Calculated properties

GGA-PBEsol gives the (311) surface of L12 Pt3Ag (Pm-3m) (7.1 Å film) a vacuum work function of 5.35 eV.

rMS-RPBEl gives cubic InCo4Se8 (F-43m) an electronic DOS in a window of about ±0.4 eV centered on the Fermi energy of 0.482 states/eV per atom.

HSE predicts that a neutral In-on-P antisite (site 1 of 3) in trigonal Al2In4P3As3 (P3m1) (48-atom supercell) has a theoretical E_LUMO − E_HOMO of 0.000 eV.

GGA-PBEsol predicts that a neutral Zn vacancy (site 2 of 2) in trigonal Zn2MgO3 (P-3m1) (48-atom supercell) has a theoretical largest eigenvalue gap in the neighborhood of the Fermi level of 1.694 eV and a theoretical E_LUMO − E_HOMO of 0.000 eV. In experiments on Zn2MgO3 (alloy, P63mc), the band gap is 3.99 eV (film, optical transmission).

WC gives orthorhombic lanthanum yttrium oxide (Pnma) a theoretical energy gap of 4.38 eV.

GGA-PBEsol predicts that tetragonal AlCaSi (I4_1md) has an electronic DOS in a window of about ±0.2 eV centered on the Fermi energy of 0.354 states/eV per atom, a Voigt–Reuss–Hill shear modulus of 44.75 GPa, a modulus of elasticity (Hill average) of 108.9 GPa, a second-order elastic constant C11 of 112.7 GPa, a second-order elastic constant C12 of 27.24 GPa and a second-order elastic constant C13 of 36.69 GPa.

r²SCAN gives a Sr-for-Rb substitution in cubic OsAcRb2O6 (Fm-3m) (1 in every 8 substituted) an electronic DOS in a window of about ±0.4 eV centered on the Fermi energy of 0.544 states/eV per atom.

LDA gives orthorhombic BaCaCdAsBi (Cmc2_1) (remark: doubtful: it includes the strain energy of another functional's geometry) a formation energy of -0.89 eV/atom.

r²SCAN predicts that Sc3InO6 (R-3) has a theoretical largest eigenvalue gap in the neighborhood of the Fermi level of 5.011 eV and a theoretical E_LUMO − E_HOMO of 5.011 eV.

r2SCAN+D3(BJ)-ATM+SOC gives a (100)-oriented tetragonal Sc5GeTe4 surface (I4/m) (4.6 Å thick layer) a vacuum work function of 3.53 eV.

HSE06+D3 gives a sheet of orthorhombic AlGaS3 (Cmc2_1) (2-layer-thick film) an E_vac − E_CBM of 3.48 eV.

HSE predicts that a neutral Se vacancy in a sheet of HfSeHBr (36-atom supercell) (remark: doubtful) has an ionization potential of 5.43 eV.

SevenNet-0 (machine-learned potential) predicts that orthorhombic Al3Au2PtZr2Hf (Amm2) has a formation energy of -0.77 eV/atom.

HSE gives a C-for-N substitution (site 2 of 4) in tetragonal AlGa6N7 (I-4m2) (C doping level: 14.3%) (remark: doubtful: the run may have ended in a false, metastable or unconverged electronic or spin state) a theoretical largest eigenvalue gap in the neighborhood of the Fermi level of 1.709 eV, a total spin moment per cell of 0.000 Bohr magnetons and a largest single-site spin moment (m_max) of 0.000 Bohr magnetons.

GGA-PBEsol gives a La-for-Hf substitution in orthorhombic SnHfO4 (Pmn2_1) (1 in every 4 substituted) (remark: doubtful) a total spin moment per cell of 0.267 Bohr magnetons and a largest single-site spin moment (m_max) of 0.029 Bohr magnetons.

HSE gives triclinic In2CuSe3Cl (P1) a theoretical largest eigenvalue gap in the neighborhood of the Fermi level of 1.654 eV and a theoretical E_LUMO − E_HOMO of 1.654 eV.